La2AlRuO6 (space group R-3) / r²SCAN / largest local moment: 0.59 μB / μ_0M: 0.00 T / energy of the lowest non-ferromagnetic order relative to the ferromagnetic state: -2 meV per magnetic atom
MnPdTe4 (space group C2/m) / r²SCAN+rVV10 / largest local moment: 3.71 μB / μ_0M: 0.00 T / abs(P(E_F)): 0.00 % / energy of the lowest non-ferromagnetic order relative to the ferromagnetic state: -7 meV per magnetic atom
GeV4Se8 (space group I-4m2) / r²SCANh (remark: the magnetic order is undecided) / largest local moment: 1.87 μB / μ_0M: 0.00 T
Zn35MoO36 (space group P3m1) / r²SCANh (remark: the magnetic order is undecided) / largest local moment: 1.03 μB / μ_0M: 0.03 T
Ti4NiAl11 (space group P4mm) / r²SCAN (remark: the magnetic order is undecided) / largest local moment: 0.57 μB / μ_0M: 0.00 T / abs(P(E_F)): 0.00 % / energy of the lowest non-ferromagnetic order relative to the ferromagnetic state: -1 meV per magnetic atom
Tm6NpO12 (space group R-3) / r²SCAN (remark: 4f moments left out; the magnetic order is undecided) / largest local moment: 1.02 μB / μ_0M: 0.05 T / energy of the lowest non-ferromagnetic order relative to the ferromagnetic state: 0.0 meV per magnetic atom
ThCr2Si2-type LaCo2Si2 / r²SCAN / largest local moment: 0.78 μB / μ_0M: 0.00 T / abs(P(E_F)): 0.00 % / energy of the lowest non-ferromagnetic order relative to the ferromagnetic state: -12 meV per magnetic atom
Cd4MnTeSe4 (space group I-4) / r²SCAN+rVV10 (remark: the magnetic order is undecided) / largest local moment: 4.31 μB / μ_0M: 0.20 T / energy of the lowest non-ferromagnetic order relative to the ferromagnetic state: -4 meV per magnetic atom
LaFe3Al2 (space group Cmmm) / r²SCAN / largest local moment: 2.72 μB / μ_0M: 0.84 T / abs(P(E_F)): 15 % / energy of the lowest non-ferromagnetic order relative to the ferromagnetic state: 46 meV per magnetic atom
MnGa2S4 (space group I-4) / r²SCAN / largest local moment: 4.20 μB / μ_0M: 0.00 T / energy of the lowest non-ferromagnetic order relative to the ferromagnetic state: -7 meV per magnetic atom
PbMg24Ni7O32 (space group Pm-3m) / r²SCAN+U / largest local moment: 1.65 μB / μ_0M: 0.04 T / energy of the lowest non-ferromagnetic order relative to the ferromagnetic state: -117 meV per magnetic atom
ErNiO3 (space group P21/c) / r²SCAN+U (remark: 4f moments left out) / largest local moment: 1.48 μB / μ_0M: 0.22 T / energy of the lowest non-ferromagnetic order relative to the ferromagnetic state: 26 meV per magnetic atom
SrHo8Cu8Pb7 (space group Fmm2) / r²SCAN (remark: 4f moments left out; the magnetic order is undecided) / largest local moment: 0.05 μB / μ_0M: 0.02 T / abs(P(E_F)): 3 % / energy of the lowest non-ferromagnetic order relative to the ferromagnetic state: 1 meV per magnetic atom
Ca5UN5 (space group C2/m) / r²SCAN+rVV10 (remark: the magnetic order is undecided) / largest local moment: 0.05 μB / μ_0M: 0.07 T
MgCr2Se4 (space group Fd-3m) / r²SCAN / largest local moment: 2.95 μB / μ_0M: 0.45 T / energy of the lowest non-ferromagnetic order relative to the ferromagnetic state: 14 meV per magnetic atom
Gd2Cu (space group I4/mmm) / r²SCAN / largest local moment: 7.36 μB / μ_0M: 2.47 T / abs(P(E_F)): 10 % / energy of the lowest non-ferromagnetic order relative to the ferromagnetic state: 31 meV per magnetic atom
Fe8Ni (space group I4/mmm) / PBEsol / largest local moment: 2.48 μB / μ_0M: 2.32 T / abs(P(E_F)): 7 % / energy of the lowest non-ferromagnetic order relative to the ferromagnetic state: 137 meV per magnetic atom
Ba2Cu2Ga (space group R-3m) / r²SCAN (remark: the magnetic order is undecided) / largest local moment: 0.02 μB / μ_0M: 0.03 T / abs(P(E_F)): 8 %
CoSnAs (space group Pmn21) / r²SCAN+rVV10 / largest local moment: 0.61 μB / μ_0M: 0.00 T / abs(P(E_F)): 0.00 % / energy of the lowest non-ferromagnetic order relative to the ferromagnetic state: -4.7 meV per magnetic atom
MnCoAl5 (space group P4/mmm) / r²SCAN (remark: the magnetic order is undecided) / largest local moment: 3.48 μB / μ_0M: 0.39 T / abs(P(E_F)): 6 % / energy of the lowest non-ferromagnetic order relative to the ferromagnetic state: 2 meV per magnetic atom
Ag11CrV12F72 (space group C2/m) / r²SCAN (remark: the magnetic order is undecided) / largest local moment: 2.38 μB / μ_0M: 0.04 T
V4Ni2P3 (space group Amm2) / r²SCAN / largest local moment: 1.05 μB / μ_0M: 0.00 T / abs(P(E_F)): 0.00 % / energy of the lowest non-ferromagnetic order relative to the ferromagnetic state: -34 meV per magnetic atom
MgNi2F6 (space group P42/mnm) / r²SCAN / largest local moment: 1.72 μB / μ_0M: 0.00 T / energy of the lowest non-ferromagnetic order relative to the ferromagnetic state: -12 meV per magnetic atom
Y8Si7O25(NO3) (space group Cm) / r²SCAN0 (remark: the magnetic order is undecided) / largest local moment: 0.35 μB / μ_0M: 0.02 T
CrAl7 (space group Fm-3m) / r²SCAN / largest local moment: 3.24 μB / μ_0M: 0.33 T / abs(P(E_F)): 12 % / energy of the lowest non-ferromagnetic order relative to the ferromagnetic state: 197 meV per magnetic atom
La3AuSi3 (space group C2/m) / r²SCAN (remark: the magnetic order is undecided) / largest local moment: 0.19 μB / μ_0M: 0.00 T / abs(P(E_F)): 0.00 % / energy of the lowest non-ferromagnetic order relative to the ferromagnetic state: -3 meV per magnetic atom
Laves phase U2Fe3Ge / r²SCAN / largest local moment: 2.33 μB / μ_0M: 0.25 T / abs(P(E_F)): 44 % [expt.: saturation moment per atom 0.1667 μB (2 K, magnetisation)]
RbK3Os2O6 (space group P-3) / r²SCAN / largest local moment: 0.70 μB / μ_0M: 0.00 T / energy of the lowest non-ferromagnetic order relative to the ferromagnetic state: -1 meV per magnetic atom
Fe3Co4Si (space group I4/mmm) / r²SCAN / largest local moment: 3.13 μB / μ_0M: 2.04 T / abs(P(E_F)): 27 % / energy of the lowest non-ferromagnetic order relative to the ferromagnetic state: 201 meV per magnetic atom
Ag4Ta7VF48 (space group P1) / r²SCAN+D4 (remark: the magnetic order is undecided) / largest local moment: 0.62 μB / μ_0M: 0.05 T
Co4Ni3 (space group P63/m) / PBEsol / largest local moment: 1.68 μB / μ_0M: 1.36 T / abs(P(E_F)): 72 % / energy of the lowest non-ferromagnetic order relative to the ferromagnetic state: 59 meV per magnetic atom
Cs2CoSiO4 (space group Cmc21) / HSE06 / largest local moment: 2.48 μB / μ_0M: 0.00 T / energy of the lowest non-ferromagnetic order relative to the ferromagnetic state: -2 meV per magnetic atom